Computed values

TeOF2 in P41 (gap: HSE06, wavelength: 589, thickness: 500) was studied in r2SCAN+rVV10 with independent particles and HSE06's gap, at 589 nm, where its refractive index at 589 nm (for photon energies below the direct gap) equals 1.85 and its Δn at 589 nm (for hν < direct E<sub>g</sub>) equals 0.014.
Within r2SCAN+U+rVV10, Fe<sub>2</sub>O<sub>3</sub>·H<sub>2</sub>O in P2/c is found to have an enthalpy of formation of -1.41 eV/atom. As measured, FeOOH (goethite (α), Pnma) has a formation enthalpy of -1.455 eV/atom.
Within r2SCAN+U, V<sub>3</sub>(P<sub>2</sub>O<sub>7</sub>)F<sub>2</sub> in P-3m1 is found to have a total magnetic moment per atom of 0.00 μ_B/atom.
Na<sub>5</sub>AuSb<sub>2</sub> in P6<sub>3</sub>/mmc was studied in HSE06, where its computed band gap E<sub>g</sub> equals 0.66 eV.
PuAsS in P4/nmm was studied in r²SCAN, where its enthalpy of formation equals -1.63 eV/atom.
Fe<sub>2</sub>GaF<sub>3</sub> in C2 was studied in r2SCAN+U, where its total magnetic moment per atom equals 0.00 μ_B/atom.
Within r²SCAN, CsSnBr<sub>3</sub> in P-1 is found to have a V/N of 39.6 Å^3/atom.
Within r²SCAN, RbB<sub>5</sub>C in I4/mmm is found to have a bulk modulus of 152 GPa.
delafossite AgRhO<sub>2</sub> was studied in r²SCAN, where its density ρ equals 7.91 g/cm3, its ΔE vs. competing phases equals -1 meV atom⁻¹ and its cohesion energy equals 4.22 eV/atom.
Within r2SCAN+rVV10, KMoO<sub>2</sub>(AsO<sub>4</sub>) in P-1 is found to have an enthalpy of formation of -1.92 eV/atom.
Y<sub>6</sub>FeSb<sub>2</sub> in Pmm2 was studied in r²SCAN, where its density ρ equals 5.57 g/cm3, its ΔE vs. competing phases equals 16 meV atom⁻¹ and its cohesion energy equals 4.47 eV/atom.
Within r²SCAN, CsBaF<sub>3</sub> in R-3 is found to have a V/N of 26.2 Å^3/atom.
CdVF<sub>4</sub> in P2<sub>1</sub>/c (start: HSE06) was studied in spin-polarised G₀W₀@HSE06 (with PBE+U's spin-orbit coupling added), where its SOC-corrected G₀W₀ bandgap (HSE06 starting point) equals 3.24 eV, its conduction-band-edge exchange splitting ΔE<sub>ex</sub> (G₀W₀/HSE06 + SOC) equals 0.08 eV and its E(lowest empty d) − E<sub>CBM</sub> (G₀W₀/HSE06 + SOC) equals 3.99 eV.
CdF<sub>2</sub> in I4<sub>1</sub>/amd was studied in r2SCAN+D4, where its enthalpy of formation equals -2.42 eV/atom. In the lab, CdF2 (Fm-3m) shows a formation enthalpy of -2.42 eV/atom (298 K, thermochemical tables).
Within r²SCAN, Ir<sub>3</sub>TeBr<sub>7</sub> in P3m1 is found to have a clamped-ion permittivity ε<sub>∞</sub> computed with the r2SCAN functional of 6.42.
LaThBr in P-3m1 was studied in r2SCAN+rVV10, where its computed band gap E<sub>g</sub> equals 0.00 eV.
Within PBEsol, SrRh<sub>2</sub>GeAs in I4mm is found to have an enthalpy of formation of -0.82 eV/atom.
Within r²SCAN, ordered Cs<sub>0.5</sub>K<sub>0.5</sub>Cu<sub>2</sub>S<sub>2</sub> in Cmmm is found to have an enthalpy of formation of -0.69 eV/atom.
Within r2SCAN+rVV10, MgZn<sub>2</sub>BeTe<sub>4</sub> in Pc is found to have a density ρ of 5.03 g/cm3, a ΔE vs. competing phases of 27 meV atom⁻¹ and a cohesion energy of 3.00 eV/atom.
Within DD-RSH-CAM with spin-orbit coupling, triclinic As7 K2 Rb1 in No. 2 is found to have a computed band gap E<sub>g</sub> of 2.60 eV.
Within r²SCAN, LaMnFeSi<sub>2</sub> in I-4m2 is found to have a maximum local magnetic moment of 3.31 Bohr magnetons, a μ<sub>0M</sub> of 0.00 T, a magnitude of the spin polarization at the Fermi level of 0.0 % and an E(lowest non-FM order) − E(FM) of -80 meV per magnetic atom.
Within r2SCAN+rVV10, Bi2O3 in C2/c is found to have an enthalpy of formation of -1.32 eV/atom. In experiments on Bi2O3 (P21/c), the formation enthalpy is -573.9 kJ/mol.
RbCuZrS<sub>3</sub> in Cmcm was studied in HSE06, where its computed minimum vertical gap between the valence and conduction bands equals 1.50 eV. Experimentally, RbCuZrS3 (Cmcm) has a band gap of 1.44 eV (diffuse reflectance).
BaPd<sub>2</sub>Pb<sub>3</sub> in P6/mmm was studied in r²SCAN, where its computed band gap E<sub>g</sub> equals 0.00 eV.
Ag<sub>2</sub>PbCdS<sub>4</sub> in Pc was studied in r2SCAN+rVV10, where its density ρ equals 5.52 g/cm3, its ΔE vs. competing phases equals 112 meV atom⁻¹ and its cohesion energy equals 3.19 eV/atom.
Within HSE06, Cs<sub>2</sub>Ag<sub>3</sub>InSe<sub>4</sub> in P4<sub>2</sub>/nnm is found to have a computed band gap E<sub>g</sub> of 1.71 eV.
TlCoMn3O8 in Cm was studied in r2SCAN+rVV10, where its shear modulus G equals 70 GPa and its Young's modulus (Y) equals 185 GPa.
Within r2SCAN+rVV10, Cs3FeS5 in C2/c is found to have a V/N of 33.8 Å^3/atom.
TlFe(PO4)2 in C2/m was studied in r2SCAN+U, where its total magnetic moment per atom equals 0.00 μ_B/atom.
Within PBE, MgZr(BO3)2 in R-3 is found to have a computed minimum vertical gap between the valence and conduction bands of 4.32 eV.
Within r²SCAN, W<sub>2</sub>Mn<sub>3</sub>B<sub>5</sub> in Amm2 is found to have a V/N of 9.4 Å^3/atom.
Within r²SCAN, YTiCu<sub>2</sub>In in P4<sub>2</sub>/mnm (nonmagnetic calculation) is found to have an enthalpy of formation of -0.25 eV/atom.